{"formula": "ordered Sn3Mg0.5Zn0.5O4", "case": "2D sheet, +2% in-plane biaxial strain", "xc": "HSE06", "calculated band gap [eV]": 3.46}
{"formula": "SnGeBi2Te5", "sg": "P1, #1", "case": "ordered P1 structure with 56% unlike-atom pairs", "xc": "SCAN", "remark": "doubtful: it includes the strain energy of another functional's geometry", "energy of formation [eV per atom]": -0.10}
{"formula": "silica (SiO2)", "sg": "C2/c, #15", "case": "biaxially strained by -1.6% in the (010) plane", "xc": "PBE", "volume [Å³ per atom]": 14.9, "expt.": "unstrained SiO2 (C2/c): volume 17.22 Å³/atom (diffraction)"}
{"formula": "CdCuCoF6", "sg": "P-31c, #163", "xc": "PBE+U", "largest spin moment on one atom [μB]": 2.810}